Calculations on hexagonal PtAg3 (#194) (started as P63/mmc) with HSE12+SOC yield a cell volume per atom of 18.6 Å³ per atom.
Calculations on tetragonal Ta5WCo4 (#123) with HISS (remark: doubtful: a missing or small moment may come from starting with too little spin, or none) yield a cell volume per atom of 14.6 Å³ per atom.
Calculations on triclinic C6H10Br2HgN2S4 (#2) with r²SCAN+D3(BJ) yield a cell volume per atom of 13.9 Å³ per atom. In experiments on it, the volume is 14.02 Å³/atom (293 K, diffraction).
Calculations on rhombohedral RuCu3Al3 (#160) with PET-OMat-S (machine-learned potential) yield a cell volume per atom of 13.7 Å³ per atom.
With r2SCAN meta-GGA, we obtain for tetragonal SiTe2 (#122) (at 6 GPa) a cell volume per atom of 27.9 Å³ per atom.
With PET-OMat-S (machine-learned potential), we obtain for hexagonal HoSH (#187) a cell volume per atom of 14.9 Å³ per atom.
Calculations on orthorhombic Fe3Co (#71) with MEAM (force field) yield a cell volume per atom of 11.6 Å³ per atom.
With PET-OMat-S (machine-learned potential), we obtain for tetragonal Ca6SnSiO2 (#123) (P4/mmm order with 33% unlike pairs) a cell volume per atom of 21.9 Å³ per atom.
With SevenNet-l3i5 (machine-learned potential), we obtain for tetragonal BaCoGa6 (#123) (at 5 GPa) a cell volume per atom of 18.3 Å³ per atom.
Calculations on Cs2NaScCl6 double perovskite (Fm-3m) with mBEEF yield a cell volume per atom of 29.9 Å³ per atom.
With HSE03, we obtain for Ti3Pd5 (P4/mmm) (+1.2% uniaxial strain along [100]) a cell volume per atom of 15.3 Å³ per atom.
With HSE06+D3(BJ), we obtain for rhombohedral Se (#166) (at 4 GPa) a cell volume per atom of 21.9 Å³ per atom. Experiment gives Se (P21/c) at ambient pressure a volume of 29.81 Å³/atom (299 K, diffraction).
With r²SCAN+D3(BJ)+SOC, we obtain for trigonal AuPd2CuSn2 (#156) (+1% uniaxial strain along [1-100]) a cell volume per atom of 16.6 Å³ per atom.
With r2SCAN meta-GGA, we obtain for rhombohedral WB2 (#166) a cell volume per atom of 9.5 Å³ per atom. Experiment gives WB2 (P6/mmm) a volume of 8.03 Å³/atom (diffraction).
With r2SCAN meta-GGA, we obtain for trigonal Hf2PdNi3Al2 (#156) a cell volume per atom of 14.8 Å³ per atom.
With PET-MAD-S 1.6 (machine-learned potential), we obtain for orthorhombic Cd6MgZnS6Se2 (#42) (+3.6% biaxial strain in the (010) plane) a cell volume per atom of 26.0 Å³ per atom.